Computed values

| Compound | Space group | Case | measured | Functional | Remark | Result |
|---|---|---|---|---|---|---|
| Co2Al5 | P6_3/mmc | Pb_{Al} (next to 6 Al and 6 Co), 1 in 20 | - | LAK | - | density of states within about 0.4 eV of the Fermi energy 0.288 states/eV per atom |
| Ag3SbS2Se2 | C2 | Te_{S}, 1 in 8 | - | r2SCAN+SOC | doubtful: it includes the strain energy of another functional's geometry | ΔE_sub 0.40 eV |
| TiRhAl5 | P4/mmm | - | - | optB86b-vdW | - | density of states within about 0.4 eV of the Fermi energy 0.405 states/eV per atom |
| CaPd2PAs(100) surface | I4mm | 8.4 Å film | - | DFT-PBEsol | - | density of states within about 0.2 eV of the Fermi energy 0.379 states/eV per atom |
| Sc3As2Te | P6_3/mmc | - | - | r2SCAN+D3(BJ)+SOC | - | density of states within about 0.4 eV of the Fermi energy 0.299 states/eV per atom |
| ordered Sn0.8Ge0.2Se | I4 | Sb_{Ge}, 1 in 4 | - | DFT (LDA) | doubtful: it includes the strain energy of another functional's geometry | ΔE_sub 0.39 eV |
| BaNi2Si | R-3m | - | - | MACE-MPA-0 (machine-learned potential) | - | G_VRH 29.62 GPa; Young's modulus E in the Hill approximation 77.89 GPa; C11 154.5 GPa; C12 61.72 GPa; C13 23.67 GPa; C33 118.5 GPa |
| ordered In0.25Ga0.75Sb | Pm | V_{Sb}^0 (site 2 of 4), 32-atom cell, from the pure elements | - | r2SCAN+D3(BJ)-ATM | doubtful: it includes the strain energy of another functional's geometry | ΔE_f 2.76 eV |
| CaNiO3 | I4/mcm | - | - | DFT-HSE06 | - | density of states within about 0.2 eV of the Fermi energy 0.179 states/eV per atom; maximum local spin moment 0.802 Bohr magnetons |
| SrYIr4 | F-43m | Ba substituting for Sr, 1 in 4 | - | DFT-r2SCAN | - | ΔE_sub 0.99 eV |
| Th3P4-type La3Te4 | - | Se_{Te}, 1 in 16 | - | DFT-HSE06 | - | density of states within about 0.4 eV of the Fermi energy 0.625 states/eV per atom |
| NiCu2Al2 | R-3m | Li_{Ni}, 1 in 7 | - | PET-OMat-S (machine-learned potential) | - | ΔE_sub -0.33 eV |
| RuNi8 | I4/mmm | (100) surface, 11.2 Å film | - | DFT-r2SCAN | - | surface energy γ 2.46 J/m^2 |
| NaSrGaF6 | P312 | O_{F}, 16.7% O | - | mTASK | - | net magnetic moment of the simulation cell (spin only) 1 Bohr magnetons; maximum local spin moment 0.796 Bohr magnetons |
| TaNbRu2 | P4/mmm | - | - | DFT-PBEsol | - | cell volume per atom 15.4 Å³/atom |
| Nb2Pt3S8Se2 | P-3m1 | As_{Se}, 1 in 6 | - | DFT (LDA) | - | density of states within about 0.4 eV of the Fermi energy 0.363 states/eV per atom |
| Ag2In | - | (001)-cut slab, about 12 Å thick ({0001} on the underlying hexagonal axes), with Sn for the outermost In | - | DFT-r2SCAN | doubtful | workfunction 4.32 eV |
| Nb2MoZn(110) surface | P4/mmm | 6.9 Å film | - | optB86b-vdW | doubtful: it includes the strain energy of another functional's geometry | surface energy γ 2.46 J/m^2 |
| Sc2IrCo | Fm-3m | - | - | HISS | - | net spin moment 0.05 μB per atom |
| thoreaulite (Ta2SnO6) | - | vanadium-on-Ta substitution, 1 in 8 | - | RS-DDH | - | computed max. energy gap near E_F 2.333 eV; computed electronic gap between occupied and empty levels 2.333 eV |
| NaAgC2 | P4/mmm | - | - | DFT (LDA) | - | computed max. energy gap near E_F 1.017 eV; computed electronic gap between occupied and empty levels 1.017 eV |
| CdGa2GeN4 | I-42m | - | - | BLYP+D3 | - | E_f -0.44 eV/atom |
| Sc5Rh2Au | Fmmm | Sc_{Rh}^0, 32-atom cell, from the pure elements | - | DFT-r2SCAN | - | ΔE_f 3.70 eV |
| hexagonal NbB2 | - | S_{B}, 1 in 16 | - | rVV10 | - | density of states within about 0.4 eV of the Fermi energy 0.418 states/eV per atom |
| Ta2W3S8Se2 | P1 | Sb_{Ta} (site 2 of 2), 1 in 4 | - | DFT (LDA) | doubtful: it includes the strain energy of another functional's geometry | ΔE_sub 5.20 eV |
| Ba2Sc2CuAgSe6 | Pm | - | - | PET-OMat-S+D3(BJ) (machine-learned potential) | - | v_t (polycrystal) 2.048 km/s; θ_D^el 233.4 K |
| Nb5Mo4Ru | P4/mmm | - | - | HISS | - | computed bandgap energy 0.00 eV |
| U2PtC2 | I4/mmm | - | - | DFT-HSE06 | - | density of states within about 0.2 eV of the Fermi energy 0.540 states/eV per atom; spin polarization near E_F 56.57 %; maximum local spin moment 1.404 Bohr magnetons |
| TbC3O6H3 | R3m | - | ordered moment 8.86 μB (for Tb, 1.5 K, neutron powder diffraction in a 3 T field) | DFT-PBEsol | - | density of states within about 0.4 eV of the Fermi energy 0.433 states/eV per atom; spin polarization near E_F -100 %; maximum local spin moment 5.869 Bohr magnetons |
| Hf5AlPb2 | - | (101)-cut slab, about 7 Å thick, with Bi for the outermost Pb | - | DFT-HSE06 | - | computed bandgap energy 0.00 eV |
| Ca2MnBr6 | - | Te_{Br} (next to 2 Ca and 1 Mn) in a sheet, 1 in 18 | - | DFT-HSE06 | doubtful | electron affinity (EA) 5.47 eV |
| Ag2GeS2Se(100) surface | Cmc2_1 | 17.7 Å film | - | r2SCAN+D3(BJ) | - | computed bandgap energy 1.21 eV |